Computed values

ZnSiO3 [Imm2]
functional: rigid-ion Morse (force field)
volume per atom: 9.1 Å^3/atom
experimental value: ZnSiO3 (C2/c): volume = 11.05 Å³/atom (diffraction)